DFT results

Crystal, Space group, Case, Functional, Remark, Result, experiment
AlGa3S2Se4, No. 1, -, PET-MAD-S 1.6 (machine-learned potential), -, mean atomic volume 24.3 Å^3/atom, -
Sr3Fe2SnO9, No. 147, -, PBEsol+DMFT, -, largest long-lived d-shell local moment in the paramagnetic state 3.800 Bohr magnetons; largest unscreened (instantaneous) d-shell local moment 3.955 Bohr magnetons, -
Mg3Zn4S5Se2, R3m, "neutral Mg interstitial, 42-atom cell", HSEsol, -, calculated largest eigenvalue gap in the neighborhood of the Fermi level 1.721 eV; calculated E_gap (HOMO-LUMO) 1.721 eV, -
Sr2FeNbO6, No. 14, -, r2SCAN+rVV10, not the ground state; doubtful, electron effective mass m* 0.76 m_e, -
orthorhombic CuGeO3, -, -, HSE12, not the ground state, magnetization M 0.20 μB/atom, -
Cu2SnCl6, No. 148, "sheet, 1L nanosheet", r2SCAN+D3(BJ), -, hole conductivity effective mass (directional harmonic mean) 2.344 m_e, -
IrPt2S6, No. 12, "sheet, 2L", MS1, -, density of states N(E) averaged over approximately EF ± 0.2 eV 0.418 states/eV per atom, -
Ti3Ta3C4Si2, No. 164, "V_{Ta}^{×} center (6-fold site), 48-atom supercell, elemental reference states", HSE06, doubtful: it includes the strain energy of another functional's geometry, ΔEf 6.08 eV, -
CsRbNbI6, F-43m, -, r2SCAN+rVV10, doubtful: it includes the strain energy of another functional's geometry, E_form -1.36 eV atom⁻¹, -
WMoS3Se, C2/m, -, r2SCAN+D3(BJ), -, average interlayer distance d 6.300 Å, -
NiAg2Cu5, No. 47, "Zn_{Cu} center (next to 2 Ag and 10 Cu), 1/20 substitution", r2SCAN, -, density of states N(E) averaged over approximately EF ± 0.4 eV 0.406 states/eV per atom, -
KSmPdO3, No. 12, -, PBEsol, -, magnetization M 0.83 μB/atom, -
Sc2PbZrO6, No. 146, "V_{O}^{×} center (site 1 of 2), 30-atom supercell, elemental reference states", HSE06, -, ΔEf 6.03 eV, -
Ca2LaGa6(10-10) surface, No. 191, 12.7 Å slab, WC, doubtful: it includes the strain energy of another functional's geometry, surface energy σ 1.22 J/m^2, -
ScSnO2, No. 166, "V_{Sc}^{×} center, 28-atom supercell", GAM, -, density of states N(E) averaged over approximately EF ± 0.4 eV 0.161 states/eV per atom, -
Ca2Au3Ag, No. 69, -, PET-OMat-S (machine-learned potential), -, mean atomic volume 23.3 Å^3/atom, -
Ga3AlBAs5, Cm, "(010) surface, 5.8 Å film", sX-LDA, -, ionisation energy 5.61 eV, -
SnSi3Ge4C8, Fmm2, -, N12-SX, doubtful: it includes the strain energy of another functional's geometry, ΔH_mix relative to SiGeC2 (P-4m2) and SnGeC2 (P-4m2) 12.84 meV atom⁻¹, -
TaSn2PtSe8, Pm, "neutral Se vacancy (site 2 of 8), 36-atom cell", vdW-DF2, "doubtful: the average over energy may be far from the value at the Fermi level itself, and can even change the other way", density of states N(E) averaged over approximately EF ± 0.4 eV 0.285 states/eV per atom, -
Hf2CuGa(110) surface, No. 225, 6.9 Å slab, HSE06, -, density of states N(E) averaged over approximately EF ± 0.2 eV 0.657 states/eV per atom, -
Fe2Pt3Ni3, No. 22, "V_{Pt}^{×} center (next to 4 Fe, 6 Ni and 2 Pt), 32-atom supercell", vdW-DF2, -, density of states N(E) averaged over approximately EF ± 0.4 eV 1.021 states/eV per atom; spin polarisation of the electronic states near the Fermi level -51.59 %; cell spin magnetic moment 35.41 Bohr magnetons; highest spin moment of any atom 2.971 Bohr magnetons, -
Y2Pt5Cu5, No. 47, "Pt_{Cu}^{×} center (next to 3 Cu and 5 Pt), 24-atom supercell", r2SCAN, -, density of states N(E) averaged over approximately EF ± 0.4 eV 0.390 states/eV per atom, -
SrPdP, No. 187, "H_{i}^{×} center, 24-atom supercell, elemental reference states", PBEsol, -, ΔEf 0.09 eV, -
Ti5Te4, No. 87, "Pt_{Ti} center (12-fold site), 1/15 substitution", r2SCAN, -, density of states N(E) averaged over approximately EF ± 0.4 eV 0.829 states/eV per atom, -
NaP(001) surface, No. 19, 5.0 Å slab, r2SCAN, -, electron affinity (EA) 1.19 eV, -
V5Pd7, C2/m, "(100) surface, 8.1 Å film", LDA, -, work function Φ 4.58 eV, -
rock-salt InSe, Fm-3m, "(001) surface, 14.5 Å film", PBEsol, -, work function Φ 4.25 eV, "InSe (R3m): work function 4.5 eV ((001) face, XPS secondary-electron cutoff)"
Ti2Sn, No. 139, -, r2SCAN, -, a 3.471 Å; unit-cell edge length c 9.078 Å; calculated density 6.513 g cm⁻³; average nearest-neighbor distance ⟨dNN⟩ 2.867 Å; smallest interatomic separation 2.850 Å, -
Ta2W5, No. 12, -, vdW-DF-cx, doubtful: it includes the strain energy of another functional's geometry, E_form -0.10 eV atom⁻¹, -
Cd4SnS5, I4/mmm, -, MACE-MPA-0 (machine-learned potential), -, wavenumber of the lowest-lying optical phonon at the Brillouin zone centre (negative if imaginary) 37.95 cm⁻¹, -
FeAl6Si2, No. 189, -, HSE06, doubtful: it includes the strain energy of another functional's geometry, E_form 0.04 eV atom⁻¹, -
Cs2RbFeF6(110) surface, No. 225, 9.7 Å slab, HISS, -, electron affinity (EA) 2.17 eV, -